Simulation summary

Crystal, Symmetry, Case, experiment, Method, Average volume per atom [Å3/atom]
AgInS2, Fd-3m, -, AgInS2 (R-3m): volume 19.76 Å³/atom (diffraction), r2SCAN meta-GGA, 19.9
Ni2HfO4, P2_1/c, -, -, r2SCAN+U, 10.8
Fe3BO6, Pnma, -, volume 9.60 Å³/atom (diffraction), r2SCAN+U, 9.6
Cr6C, P4/mmm, -, -, r2SCAN meta-GGA, 11.8
palladium(II) disulfate, Cmcm, -, -, vdW-DF-cx, 14.0
CoTi2Te5, P-31m, -, -, r2SCAN+rVV10, 24.4
SnS3, P1, -, -, r2SCAN+rVV10, 24.2
Sr3NiO4, C2/m, -, -, r2SCAN+U, 14.8
bismuth diselenide, P2_1/m, non-spin-polarized, -, r2SCAN+rVV10, 25.9
CrGa2, P4/mmm, -, -, r2SCAN meta-GGA, 16.1
Cs4SiBr3, I-43m, -, -, r2SCAN meta-GGA, 47.1
silver orthovanadate, P-43n, -, "Ag3VO4 (C2/c): volume 14.55 Å³/atom (153 K, diffraction)", r2SCAN meta-GGA, 14.2
MgNi2GeO5, Imma, -, -, r2SCAN+U, 10.0
YNiCoO4, P2_1/m, -, -, r2SCAN+U, 10.8
Cr2Ga3Si, Cmcm, -, -, r2SCAN meta-GGA, 15.6
BiMg3O5, P-1, -, -, r2SCAN+rVV10, 11.0
niobium-germanium, P4_2/n, non-spin-polarized, Nb3Ge (Pm-3n): volume 17.25 Å³/atom (diffraction), r2SCAN meta-GGA, 17.5
MgMn4Ge3, P6_3/mmc, -, -, r2SCAN meta-GGA, 15.2
Cu5Te2F, P-1, -, -, r2SCAN+rVV10, 17.2
Sr3NiO5, P4/mmm, -, -, r2SCAN meta-GGA, 13.8
Sc4B, P-3m1, -, -, r2SCAN meta-GGA, 20.4
BiGa2O5, Pc, -, -, HSE06+D3, 11.0
Ni2Bi, Pmma, -, -, r2SCAN+rVV10, 19.3
TiAuP, P21/m, no spin, -, r2SCAN+rVV10, 16.1
Nb2VN3, P6_3/mmc, -, -, r2SCAN meta-GGA, 10.2
CuGaO3, Ibca, -, -, r2SCAN meta-GGA, 10.0
Y2Cr2S5, Pbca, -, -, r2SCAN+rVV10, 19.8
NiP2Se7, P-1, -, -, r2SCAN+rVV10, 26.2
silver selenide, P4/nmm, -, Ag2Se (P212121): volume 19.80 Å³/atom (diffraction), HSE06 hybrid DFT, 26.6
SnTeO4, C2, -, -, r2SCAN+rVV10, 13.2
LaMnRhO4, P2_1, -, -, r2SCAN+U, 12.4
Sr4ON2, Cmc21, -, -, r2SCAN+rVV10, 19.7